Calculated properties

Crystal & Space group & System & observed & Method & Calculated VBM–CBM gap [eV] \\
\hline
zinc-blende indium(III) arsenide & F4̄3m & (001) plane strained biaxially by -0.8% & unstrained InAs (sphalerite, F-43m): band gap 0.36 eV (at Γ) & PBE0 & 0.50 \\
GeS & Cmcm & - & GeS (orthorhombic layered alpha-GeS, Pnma): band gap 1.69 eV (0 K, optical absorption) & HSE06@PBE & 0.84 \\
tin zinc sulfide SnZnS₂ & Pm & - & - & PBE+D2 & 0.00 \\
In4SeS3 & Pm & - & - & GW (G0W0 from PBE) & 1.35 \\
3R-MoSSe & - & +2% axial strain in the [112̄0] direction & MoSSe (P3m1): optical gap 1.68 eV (film, 1 layer, photoluminescence) & GW (G0W0 from PBE) & 0.97 \\
AlB₇P₈ & Pmm2 & at 2 GPa & - & HSE06@PBE & 0.87 \\
strontium cadmium fluoride SrCdF₄ & P4/mmm & same cell size and shape as SrPbF₄ & - & PW91 & 3.43 \\
ScInN2 & P3m1 & +3.6% biaxial strain in the (0001) plane & - & GW (G0W0 from PBE) & 1.49 \\
cubic perovskite BTO & - & - & band gap 3.41 eV (thermal gap from high-temperature equilibrium conductivity (above 600 C), conductivity minimum vs PO2) & HSE06 & 3.18 \\
roquesite (copper indium sulfide) & - & - & band gap 1.5 eV (optical absorption and thermoreflectance) & HSE06 & 0.71 \\
ordered GaP₀.₂₅As₀.₇₅ & Cm & - & GaP0.25As0.75 (alloy, F-43m): band gap 1.72 eV (film, photoluminescence) & HSE03 & 1.18 \\
lead gold tantalum oxide Pb₂AuTaO₆ & Fm3̄m & - & - & PBE & 0.00 \\